{"formula": "NaVO₂", "sg": "No. 166", "xc": "r²SCAN", "remark": "not the ground state", "net spin moment [μ_B/atom]": 0.50}
{"formula": "Ru₂PS₂Br", "sg": "No. 4", "case": "(001) in-plane biaxial strain of +1.5%", "xc": "GGA-PBE", "remark": "doubtful: the average over energy may be far from the value at the Fermi level itself, and can even change the other way", "average DOS within approximately ±0.4 eV of the Fermi level [states/eV per atom]": 0.222}
{"formula": "CaCuO2", "sg": "P4/mmm", "case": "+1.2% biaxial strain in the (001) plane", "xc": "PW91", "average DOS within approximately ±0.2 eV of the Fermi level [states/eV per atom]": 0.192, "mean Fermi speed [10⁵ m/s]": 6.307, "elastic strain energy [meV atom⁻¹]": 4.220, "⟨σ∥⟩ (tension positive) [GPa]": 4.910}
{"formula": "SrSnO₃", "sg": "No. 127", "case": "(001) in-plane biaxial strain of -0.8%", "xc": "MACE-MPA-0 (machine-learned potential)", "elastic strain energy [meV atom⁻¹]": 1.390, "⟨σ∥⟩ (tension positive) [GPa]": -2.058}
{"formula": "zinc-blende GaAs", "sg": "F-43m", "case": "+4.5% shear strain between [110] and [001]", "xc": "r²SCAN+D3(BJ)", "elastic strain energy [meV atom⁻¹]": 8.625, "shear stress component [GPa]": 2.736}
{"formula": "GaVC2", "sg": "P63mc", "xc": "PET-OMat-S+D3(BJ) (machine-learned potential)", "minimum optical phonon frequency ω_min at the Γ point (imaginary modes negative) [cm^-1]": 69.58}
{"formula": "In8SeSTe6", "sg": "Cmm2", "case": "+3% uniaxial strain along [001], other dimensions held", "xc": "PBE0", "computed band-gap energy [eV]": 1.25}
{"formula": "PbGeC₂", "sg": "No. 115", "xc": "GGA-PBEsol", "theoretical density [g/cc]": 8.541, "mean distance to the closest neighbouring atom [angstrom]": 2.077, "unit-cell edge length a [angstrom]": 3.450, "lattice parameter c [angstrom]": 4.963, "mean distance d_avg of the 4 nearest atoms from the Ge site [angstrom]": 2.024}
{"formula": "Nb₂W₂Mo", "sg": "No. 8", "case": "(001) in-plane biaxial strain of -1.5%", "xc": "r²SCAN", "V/N [Å³ per atom]": 16.4}
{"formula": "FeCoB₂", "sg": "No. 11", "case": "uniaxial [010] strain of +1.5%, laterally clamped", "xc": "GGA-PBE", "net spin moment [μ_B/atom]": 0.27}
{"formula": "NiAu", "sg": "No. 12", "case": "(100) in-plane biaxial strain of -2%", "xc": "EAM (force field)", "V/N [Å³ per atom]": 13.7}
{"formula": "WMoSe₄", "sg": "No. 187", "case": "(0001) in-plane biaxial strain of +1.2%", "xc": "PBE+D3(BJ)", "elastic strain energy [meV atom⁻¹]": 3.776, "⟨σ∥⟩ (tension positive) [GPa]": 2.603}
{"formula": "LiGe₂N₃", "sg": "No. 36", "case": "constrained to the LiSi₂N₃ lattice", "xc": "GGA-PBEsol", "hole eff. mass (directional harmonic avg.) [m_e]": 0.683}
{"formula": "HfZr₃O₈", "sg": "No. 25", "case": "(001) in-plane biaxial strain of -3%", "xc": "GGA-PBEsol", "V/N [Å³ per atom]": 10.5}
{"formula": "Al₂AsP", "sg": "No. 160", "case": "(112̄0) in-plane biaxial strain of +1.5%", "xc": "GGA-PBEsol", "V/N [Å³ per atom]": 22.1}
{"formula": "Sn₂GeSi", "sg": "No. 115", "case": "(001) in-plane biaxial strain of +0.5%", "xc": "PBE+D3(BJ)", "minimum optical phonon frequency ω_min at the Γ point (imaginary modes negative) [cm^-1]": 53.26}
{"formula": "GaLuO₃", "sg": "No. 8", "xc": "GGA-PBE", "remark": "doubtful: the cells may differ in a second way, such as a distortion that only some of them made, so their differences needn't come from the stated change", "average electron effective mass [m_e]": 0.33}
{"formula": "PTaO₄", "sg": "No. 65", "case": "+1% strain applied along the [010] axis", "xc": "GGA-PBEsol", "V/N [Å³ per atom]": 9.5}
{"formula": "Sc2H3P3O9", "sg": "P63/m", "case": "+3.6% biaxial strain in the (0001) plane", "xc": "GGA-PBE", "V/N [Å³ per atom]": 15.5, "lab value": "unstrained Sc2H3P3O9 (P63/m): volume 13.52 Å³/atom (293 K, diffraction)"}
{"formula": "GaAlN₂", "sg": "No. 160", "case": "+0.75% strain applied along the [112̄0] axis", "xc": "GGA-PBEsol", "computed band-gap energy [eV]": 2.62}
{"formula": "Ba₂PbSnO₆", "sg": "No. 225", "xc": "LDA", "remark": "without LO-TO splitting", "top zone-centre optical mode [cm^-1]": 729}
{"formula": "TiMo₂WTe₈", "sg": "No. 25", "xc": "rev-vdW-DF2", "V/N [Å³ per atom]": 25.6}
{"formula": "Fe₄STe₃", "sg": "No. 107", "case": "under 12 GPa pressure", "xc": "PBE+D3(BJ)", "ΔV/V0 [%]": -13.39}
{"formula": "Ga₆PSb₅", "sg": "No. 8", "xc": "r²SCAN", "V/N [Å³ per atom]": 27.3}
{"formula": "Ga₂AlSb₃", "sg": "No. 156", "case": "(101̄0) in-plane biaxial strain of +1%", "xc": "GGA-PBEsol", "minimum optical phonon frequency ω_min at the Γ point (imaginary modes negative) [cm^-1]": 28.14}
{"formula": "Zn₂HfSnO₆", "sg": "No. 146", "xc": "GGA-PBEsol", "unit-cell edge length a [angstrom]": 5.273, "lattice parameter c [angstrom]": 14.18, "theoretical density [g/cc]": 7.646, "mean distance to the closest neighbouring atom [angstrom]": 2.000, "shortest Zn–X distance (X in the first shell) [angstrom]": 1.981, "longest Zn–neighbour distance in the first coordination sphere [angstrom]": 1.997}
{"formula": "WMoS₄", "sg": "No. 187", "xc": "GFN1-xTB (tight binding)", "remark": "doubtful: it relaxed to a cell whose proportions differ from the given one's by over 8%; without LO-TO splitting", "top zone-centre optical mode [cm^-1]": 445}
{"formula": "Sn₃ZnO₄", "case": "nanosheet, ε_biax = +1.5% in plane", "xc": "GGA-PBEsol", "mean distance to the closest neighbouring atom [angstrom]": 2.096, "out-of-plane distance between the outermost atoms [angstrom]": 2.350, "shortest Sn–X distance (X in the first shell) [angstrom]": 2.205, "longest Sn–neighbour distance in the first coordination sphere [angstrom]": 2.286}
{"formula": "Cd₆SSe₃Te₂", "sg": "No. 156", "xc": "GGA-PBEsol", "V/N [Å³ per atom]": 23.3}
{"formula": "GeSi₇C₈", "sg": "No. 160", "xc": "GGA-PBE", "hole eff. mass (directional harmonic avg.) [m_e]": 0.602}
{"formula": "Ge₉Si", "sg": "No. 119", "case": "+3.6% shear deformation between [001] and [100]", "xc": "GGA-PBEsol", "minimum optical phonon frequency ω_min at the Γ point (imaginary modes negative) [cm^-1]": 60.70}
{"formula": "TiTaN₂", "sg": "No. 166", "xc": "GGA-PBE", "elastic stiffness coefficient c13 [GPa]": 221.9, "elastic stiffness coefficient c33 [GPa]": 458.8, "elastic stiffness coefficient c44 [GPa]": 207.7, "νH": 0.269, "longitudinal sound velocity vl (polycrystalline) [km/s]": 7.009, "polycrystalline transverse sound velocity [km/s]": 3.940}